First-principles data

According to MACE-MPA-0 (machine-learned potential), Al3Te2 [R-3m] has a G_H of 22.02 GPa, an E_Hill of 56.14 GPa, a single-crystal elastic constant C11 of 71.23 GPa, a single-crystal elastic constant C12 of 19.86 GPa, a single-crystal elastic constant C13 of 29.44 GPa and a single-crystal elastic constant C33 of 74.97 GPa.

At the rVV10 level, ZrWSe4 [P2/m] shows a bulk modulus of 41 GPa.

According to GGA-PBEsol, Au7Ag2In2 [Immm] has a near-Fermi-level density of states (DOS, window half-width ≈ 0.4 eV) of 0.306 states/eV per atom.

According to r²SCAN, C6H12AgN2O8 [P-1] has a theoretical energy gap of 0.0 eV.

At the MACE-MPA-0+D3(BJ) (machine-learned potential) level, Sr4Te3 [R-3m] (ε_[1-100] = -2.4%, uniaxial) shows a strain energy E_s of 2.172 meV/atom and a longitudinal stress in uniaxial tension (+) or compression (−) of -0.718 GPa.

According to MACE-MPA-0 (machine-learned potential), MgMn2SSe2 [Imm2] (remark: not the ground state) has a wavenumber of the lowest-lying optical phonon at the Brillouin zone centre (negative if imaginary) of 56.45 1/cm.

At the r²SCAN level, GeSiC [Ima2] (3 GPa) shows a near-Fermi-level density of states (DOS, window half-width ≈ 0.2 eV) of 0.357 states/eV per atom.

At the MACE-MPA-0 (machine-learned potential) level, Cu3BiS4 [P-43m] shows a wavenumber of the lowest-lying optical phonon at the Brillouin zone centre (negative if imaginary) of 53.47 1/cm.

According to TASK, chalcopyrite CuBSe2 has an optical absorption threshold at 10 per micron of 3.084 eV, a R(589 nm) of 25.27 %, a refractive index n (λ = 589 nm) of 3.022, an imaginary refractive index (589 nm) of 0.000, a refractive index n (λ = 193 nm) of 2.648 and an imaginary refractive index (193 nm) of 1.405.

According to HSE, HfTiFe3Sb2 [Cm] (Cm order) has a theoretical energy gap of 1.8 eV.

According to WC, Ba3La3YO9 [R3] (remark: doubtful: it includes the strain energy of another functional's geometry) has a formation energy of -3.3 eV/atom.

According to r²SCAN, Cu8In2SnPbSb4 [Cmmm] (using the Au8In2SnPbSb4 cell parameters) has an average distance from each atom to its closest neighbor of 2.803 Å and an average of the 6 shortest interatomic distances from the Cu site of 2.861 Å.

According to HSE06+D3, C52H46S4 [P-1] (remark: doubtful) has a m_e* of 2.31 mₑ.

At the r²SCAN level, WHfSiGe3 [C2] shows a cell volume per atom of 16 Å³ per atom.

At the vdW-DF2 level, RhCo6Pt [P-6m2] shows a cell volume per atom of 13 Å³ per atom.

According to PBEsol+DMFT, VTaS4 [P2/c] has a largest persistent d-electron local moment in the paramagnet of 0.885 Bohr magnetons, a largest instantaneous d-shell magnetic moment of 2.011 Bohr magnetons and a quasiparticle mass enhancement of 1.623.

According to r²SCAN, YSc2In2N5 [R3m] (ε_[0001] = +1.5%, uniaxial) has an a of 3.301 Å, a unit cell dimension c of 40.34 Å, a density ρ of 6.262 g/cc, an average distance from each atom to its closest neighbor of 2.311 Å, a min. Sc–1NN distance of 2.275 Å and a largest Sc–ligand distance in the first coordination shell of 2.319 Å.

According to GGA-PBEsol, MoPd3Si5 [P3m1] has a formation energy of -0.2 eV/atom.

At the r²SCAN level, Sn5Si10C [P3m1] shows an a of 3.969 Å, a unit cell dimension c of 26.74 Å, a density ρ of 4.035 g/cc and an average distance from each atom to its closest neighbor of 2.384 Å.

According to GGA-PBEsol, delafossite PdCoO2 ([1-100], [0001] shear strain component = +4.5%) has a theoretical energy gap of 0.0 eV. In the lab, unstrained PdCoO2 (R-3m) shows a band gap of 0 eV (a metal, no gap).

According to GGA-PBEsol, SrBaZrVO6 [F-43m] has a net spin moment of 0.1 μB/atom.

At the HSE level, In2Al2BP5 [Cm] ((010) plane strained biaxially by -1.2%) shows a theoretical energy gap of 1.4 eV.

According to r²SCAN, In13C2 [R-3m] has a cell volume per atom of 28 Å³ per atom.

According to BLYP, NiCu6Zn [P4/mmm] (+0.75% biaxial strain in the (001) plane) has a near-Fermi-level density of states (DOS, window half-width ≈ 0.2 eV) of 0.342 states/eV per atom.

At the PET-OMAD-S (machine-learned potential) level, Cd2HfZrN4 [Imma] (Imma ordering, 46% unlike pairs) shows a formation energy of -0.9 eV/atom.

At the r²SCAN level, LaAsO4 [I41/amd] (on the lattice of LaVO4) shows a bulk modulus of 109 GPa.

According to r²SCAN, Pd3Cu2 [R-3m] has a cell volume per atom of 14 Å³ per atom.

According to r²SCAN, Cs2Sn2STe2 [C2/m] has a formation energy of -0.8 eV/atom.

According to r2SCAN+D3(BJ), C10H12P2O4 [P-1] has a cell volume per atom of 10 Å³ per atom.

According to LDA, MnCoZn2 [I4/mmm] (at 6 GPa) has a near-Fermi-level density of states (DOS, window half-width ≈ 0.2 eV) of 0.514 states/eV per atom, an average v_F of 4.404 10⁵ m/s, a spin polarization around the Fermi energy of -38.75 % and a max. atomic spin moment m_s of 3.374 Bohr magnetons.

At the HSE level, La2TiZnAs2O2 [P-4m2] shows a single-crystal elastic constant C33 of 115.8 GPa, a single-crystal elastic constant C44 of 34.56 GPa, a ν_H of 0.268, an aggregate compressional wave velocity V_P of 4.794 km/s, a transverse elastic wave velocity in the polycrystal of 2.700 km/s and a Debye characteristic temperature from elastic data of 334.1 K.

According to HSE, Cs3TaO4 [Imm2] has a theoretical smallest direct gap of 4.688 eV.